{"formula": "BaTaSbO6", "sg": "P312, no. 149", "xc": "DD-RSH-CAM", "theoretical E_gap [eV]": 6.05}
{"formula": "ScAlGe (scandium aluminum germanide)", "sg": "C2/m, no. 12", "xc": "LDA", "near-Fermi-level density of states (DOS, window half-width ≈ 0.2 eV) [states/eV per atom]": 0.416}
{"formula": "Pt-Cu-Al compound PtCu2Al", "sg": "P4/mmm, no. 123", "case": "neutral copper on the platinum site, supercell size: 32 atoms, reference: pure elements", "xc": "PBEsol", "E_f [eV]": 1.33}
{"formula": "FrRb2TaTe4 (francium rubidium tantalum telluride)", "sg": "I-42m, no. 121", "xc": "r2SCAN+SOC", "hole conductivity effective mass (directional harmonic mean) [m_0]": 0.933}
{"formula": "KNbO3", "sg": "Pm", "case": "La substituting for K, 1 in 6", "xc": "r2SCAN", "remark": "doubtful", "substitution energy [eV]": -3.27}
{"formula": "Hf2Ir2CoNiAl2", "sg": "P-4m2, no. 115", "xc": "PBEsol", "near-Fermi-level density of states (DOS, window half-width ≈ 0.4 eV) [states/eV per atom]": 0.526, "spin polarisation near the Fermi level [%]": 9.88, "maximum atom-resolved spin moment [μ_B]": 1.028}
{"formula": "AgAlO2 (silver aluminum oxide)", "sg": "I-42d, no. 122", "xc": "HSE06", "volume [Å³/atom]": 12.7, "measured": "AgAlO2 (P63/mmc): volume 11.09 Å³/atom (diffraction)"}
{"formula": "ordered Hf2Pt2Al0.5In0.5Sb", "sg": "I-4, no. 82", "xc": "PET-OMat-S (machine-learned potential)", "formation energy per atom [eV per atom]": -0.95}
{"formula": "Ga2BN3", "sg": "Imm2, no. 44", "xc": "LDA", "volume [Å³/atom]": 9.3}
{"formula": "Sr2Zr3O8 (strontium zirconium oxide)", "sg": "C2/m, no. 12", "xc": "MACE-MPA-0 (machine-learned potential)", "Hill shear modulus [GPa]": 36.98, "modulus of elasticity (Hill average) [GPa]": 98.56, "νH": 0.333, "isotropic aggregate VP [km/s]": 5.647, "transverse sound velocity vt of the polycrystalline aggregate [km/s]": 2.828, "θD^el [K]": 375.3}
{"formula": "Pt9ZnIn2", "sg": "P4/mmm", "case": "neutral In-on-Pt antisite (site 3 of 4), 24-atom cell, from the pure elements", "xc": "PBEsol", "E_f [eV]": 0.01}
{"formula": "Pt-Cu-In compound Pt2CuIn", "sg": "I4/mmm, no. 139", "xc": "HSE06", "near-Fermi-level density of states (DOS, window half-width ≈ 0.2 eV) [states/eV per atom]": 0.226, "mean Fermi speed [10⁵ m/s]": 11.74}
{"formula": "cubic spinel ZnGa2O4", "case": "substitutional iridium impurity at the zinc site, 1 out of 4", "xc": "DD-PBE0", "remark": "doubtful", "theoretical max. energy gap near EF [eV]": 2.568}
{"formula": "Y-Ir-Ga compound Y2Ir3Ga", "sg": "R-3m, no. 166", "case": "neutral missing gallium atom, supercell size: 24 atoms, reference: pure elements", "xc": "r2SCAN+D3(BJ)-ATM", "E_f [eV]": 3.13}
{"formula": "FrAg3S2 (francium silver sulfide)", "sg": "P-3m1, no. 164", "case": "neutral missing sulfur atom, supercell size: 36 atoms, reference: pure elements", "xc": "PET-MAD-S 1.6 (machine-learned potential)", "remark": "doubtful: it relaxed to a cell whose proportions differ from the given one's by over 8%", "E_f [eV]": 2.36}
{"formula": "La-Au-Ag compound La4Au3Ag", "sg": "Pm, no. 6", "case": "substitutional cadmium impurity at the silver site, 1 out of 4", "xc": "PBEsol", "near-Fermi-level density of states (DOS, window half-width ≈ 0.4 eV) [states/eV per atom]": 0.906}